SevenNet-l3i5+D3(BJ) (machine-learned potential) gives rhombohedral As₂SSe₂ (space group R-3m) (remark: without LO-TO splitting) a highest-frequency Γ mode without LO–TO splitting of 267 cm⁻¹. In experiments on unstrained ZnS (F-43m), the highest zone-centre phonon is 278 cm⁻¹ (at 16 K, by Raman scattering). PBEsol gives wurtzite ZnS (space group P63mc) (+1.5% uniaxial strain along [1-100]) (remark: without LO-TO splitting) a highest-frequency Γ mode without LO–TO splitting of 335 cm⁻¹. MACE-MPA-0 (machine-learned potential) predicts that Mg2Hg3S4Te (space group R3m) (remark: without LO-TO splitting) has a highest-frequency Γ mode without LO–TO splitting of 332 cm⁻¹. PBEsol predicts that hexagonal CsRbLa₂O₄ (space group P-6m2) ((0001)-plane biaxial strain: +3%) (remark: without LO-TO splitting) has a highest-frequency Γ mode without LO–TO splitting of 399 cm⁻¹. HISS gives monoclinic K₂CuF₂Br₂ (space group C2/m) (remark: without LO-TO splitting) a highest-frequency Γ mode without LO–TO splitting of 545 cm⁻¹. PET-OMat-S (machine-learned potential) gives Y2HfN (space group Immm) (remark: without LO-TO splitting) a highest-frequency Γ mode without LO–TO splitting of 435 cm⁻¹. optB88-vdW predicts that hexagonal close-packed iridium (remark: without LO-TO splitting) has a highest-frequency Γ mode without LO–TO splitting of 192 cm⁻¹. PET-OMAD-S (machine-learned potential) gives tetragonal MgScNO (space group P4/mmm) (pressurized to 2.5 GPa) (remark: without LO-TO splitting) a highest-frequency Γ mode without LO–TO splitting of 554 cm⁻¹. HSE06 gives rhombohedral LaYSbTe (space group R3m) (remark: without LO-TO splitting) a highest-frequency Γ mode without LO–TO splitting of 168 cm⁻¹. r²SCAN predicts that PbGe2Si2 (space group Imm2) (remark: without LO-TO splitting) has a highest-frequency Γ mode without LO–TO splitting of 435 cm⁻¹. r²SCAN predicts that Ga5N2P2As (space group R3m) (on the lattice of Al5N2P2As) (remark: without LO-TO splitting) has a highest-frequency Γ mode without LO–TO splitting of 643 cm⁻¹. r2SCAN+D3(BJ)-ATM predicts that tetragonal MgGeN₂ (magnesium germanium nitride) (space group I-42d) (remark: without LO-TO splitting) has a highest-frequency Γ mode without LO–TO splitting of 761 cm⁻¹.